Computed values

Cs2HgSn3Se8 (space group P212121, No. 19); GGA-PBE; atomic volume 37.8 Å³ per atom; vs measured: volume 33.20 Å³/atom (293 K, diffraction)
sodium triborate (space group P21/c, No. 14); optB88-vdW; theoretical direct band gap 5.28 eV
chalcopyrite silver gallium disulfide (space group I-42d, No. 122); BEEF-vdW; elastic stiffness c33 65.3 GPa; elastic stiffness c44 23.3 GPa; elastic stiffness c66 28.0 GPa; vs measured: C33 75.8 GPa (chalcopyrite, Brillouin scattering), C44 24.1 GPa (tetragonal, single crystal, 298 K), C66 30.8 GPa (tetragonal, single crystal, 298 K)
beta-iron monoboride (space group Pnma, No. 62); HSEsol; atomic volume 8.5 Å³ per atom; vs measured: volume 8.23 Å³/atom (300 K, diffraction)
K2EuSiSe5 (space group P21/c); r2SCAN0; atomic volume 28.9 Å³ per atom; vs measured: volume 28.44 Å³/atom (171 K, diffraction)
double perovskite barium nickel tungstate; r2SCAN0; TD 457 K
perovskite terbium scandate, using the r²SCAN-relaxed structure; DD-RSH-CAM (remark: 4f levels left out); theoretical bandgap 7.76 eV; vs measured: TbScO3 (Pnma): band gap 5.61 eV (film, ellipsometry)
rock-salt strontium monoxide; B3LYP (remark: without LO-TO splitting); maximum zone-center phonon frequency (no LO-TO splitting) 201 cm-1; vs measured: highest zone-centre phonon 224.2 cm⁻¹ (TO mode)
BaV2O5(SeO3) (space group Pnma, No. 62); revPBE+D3; formation energy from the elements -2.05 eV/atom
chalcopyrite zinc germanium diarsenide (space group I-42d, No. 122); r2SCAN0; atomic volume 22.2 Å³ per atom; vs measured: volume 22.40 Å³/atom (diffraction)
rock-salt TiN (space group Fm-3m); vdW-DF3-opt2; cell length a 4.222 Å; vs measured: a = 4.24 Å
zirconium tin carbide MAX phase; vdW-DF3-opt2; formation energy from the elements -0.87 eV/atom
L12 CrPt3 (space group Pm-3m); GGA-PBEsol; net magnetic moment μ 0.66 μB per atom; vs measured: saturation moment per atom 0.545 μB (Cu3Au type, 0 K, ordered state)
magnesium gallium sulfide (space group C2/c, No. 15); LDA; static relative permittivity 10.1
ZrTe3O8 (space group Ia-3, No. 206); HSE; optical dielectric constant 3.96
Ti4O7 (space group P-1); r2SCAN+D3; cell length a 5.573 Å; unit cell dimension b 6.897 Å; c lattice constant 7.089 Å; lattice angle α 64.20 deg; lattice parameter β 71.18 deg; unit cell angle ∠(a, b) 74.97 deg; vs measured: a = 5.593 Å (X-ray diffraction, on the paper's own axes)
o-silicon monophosphide; r2SCAN+D4; formation energy from the elements -0.17 eV/atom; vs measured: formation enthalpy -61.9 kJ/mol (298 K)
cubic barium difluoride (space group Fm-3m, No. 225); r2SCAN0; static relative permittivity 7.3; vs measured: static permittivity 7.33 (fluorite)
orthorhombic arsenic anhydride; RPBE; atomic volume 13.2 Å³ per atom; vs measured: volume 12.07 Å³/atom (diffraction)
dipotassium disilicate (space group Cc, No. 9); RPBE (remark: it relaxed far from the starting structure); cell length a 17.090 Å; unit cell dimension b 11.602 Å; c lattice constant 10.288 Å; lattice parameter β 116.61 deg
EuPd2Si2 (space group I4/mmm); r2SCAN+D3; cell length a 4.197 Å; c lattice constant 9.907 Å; vs measured: a = 4.24, c = 9.863 Å (300 K, powder X-ray diffraction)
lithium fluoride; BEEF-vdW, with its ensemble's spread; formation energy from the elements -3.07 eV/atom; vs measured: formation enthalpy -145.57 kcal/mol (298 K)
zircon-type yttrium orthoarsenate; r²SCAN; cell length a 7.065 Å; c lattice constant 6.303 Å; vs measured: a = 7.039, c = 6.272 Å (chernovite, single crystal)
X2 phase yttrium oxyorthosilicate; HSE; atomic volume 13.4 Å³ per atom; vs measured: volume 13.32 Å³/atom (diffraction)